Crystal; Space group; System; Method; Remark; Magnetic moment [μB per atom]; experiment
Mg₂NiO₄Zn; Cmmm, #65; -; r2SCANh; not the ground state; 0.25; -
CoNiPdPt; I4̄m2, #119; (100) surface, 5.6 Å film; PBEsol+SOC; -; 0.89; -
FePPd; P4/nmm, #129; (100) surface, 10.8 Å film; r2SCAN+rVV10; -; 0.66; -
BiO₂Pr₂; I4/mmm, #139; -; PBEsol; -; 0.75; -
MgCoNi2N; P4/mmm; -; PBEsol; -; 0.27; -
F₆RuTl; R3̄m, #166; (112̄0) surface, 3.9 Å film; r2SCAN+SOC; -; 0.37; -
Pt3AgCu8; -; (001) film, about 13 Å thick ({111} on the underlying cubic axes), with Co for the outermost Cu; PBEsol; -; 0.34; -
Ca2RuIrO6; C2/m; -; LDA; -; 0.04; -
FeMnNi₃Pt; P4mm, #99; (110) surface, 7.4 Å film; HSEsol; -; 1.72; -
HoTl₃; Pm3̄m, #221; -; rev-vdW-DF2+U+SOC; -; 1.00; -
CoNiZn₂; Fm3̄m, #225; (110) surface, 6.0 Å film; BEEF-vdW; -; 0.26; -
Ba₂CuO₈P₂; -; slab model of the (001) surface, about 13 Å thick, with S for the outermost O; HISS; -; 0.08; -
CoPt2Cu; R3m; (11-20) surface, 4.0 Å film; HSE06; -; 0.80; -
CoPt₄; -; slab model of the (101̄1) surface, about 7 Å thick ({733} on the underlying cubic axes), with Pd for the outermost Pt; HSE06; -; 0.83; -
Co₃Fe₂; -; slab model of the (0001) surface, about 8 Å thick ({111} on the underlying cubic axes); r2SCAN; -; 2.28; -
Cr3NAs; I4/mcm; -; HSE12; -; 0.78; -
CoPt₅; P6̄2m, #189; (101̄0) surface, 12.3 Å film; r2SCAN; -; 0.75; -
Cl₄Pa; -; slab model of the (001) surface, about 8 Å thick, with I for the outermost Cl; SCAN+rVV10; -; 0.20; -
BrOPu; P4/nmm, #129; (100) surface, 8.1 Å film; r2SCAN; -; 1.67; -
CoRh₄; C2/m, #12; (001) surface, 11.2 Å film; r2SCAN; -; 0.76; -
Mg₂MnS₆Sc₂; -; slab model of the (110) surface, about 10 Å thick (on the ordered crystal's own axes), with Se for the outermost S; HSE06; -; 0.45; -
Ru2CuAl3; -; (010) film, about 12 Å thick ({110} on the underlying cubic axes), with Co for the outermost Ru; rMS-RPBEl; -; 0.19; -
Mn₅Nb₄Zr; P4/mmm, #123; (110) surface, 4.3 Å film; LDA; -; 0.50; -
O₈Ru₃Sr₂; C2/m, #12; (110) surface, 10.8 Å film; PBEsol; -; 0.00; -
Br₂Co; P3̄m1, #164; two-dimensional (2D) nanosheet, 4 layers; r2SCAN; -; 1.00; -
Br₆Li₂U; P3̄1c, #163; two-dimensional (2D) nanosheet, 2 layers; rVV10; not the ground state; 0.22; -
Mn2ZrGe2; -; (100) film, about 8 Å thick (on the ordered crystal's own axes), with Ni for the outermost Mn; PBEsol; -; 0.44; -
La3Mn2N5; Immm; (010) surface, 3.7 Å film; r2SCAN; not the ground state; 0.63; -
HLiNd₂O₃; Immm, #71; (010) surface, 7.3 Å film; PBEsol; -; 0.86; -
C₄Ce₂FLi₃O₁₂; P6₃/mmc, #194; -; MGGAC; -; 0.09; -
IrSi₃U; I4mm, #107; -; PBEsol+SOC; doubtful; 0.31; saturation moment per atom = 0.132 μB (single crystal, in a saturating field, along c, 2 K, magnetisation)
AsFeMn; F4̄3m, #216; -; PBEsol; -; 0.67; -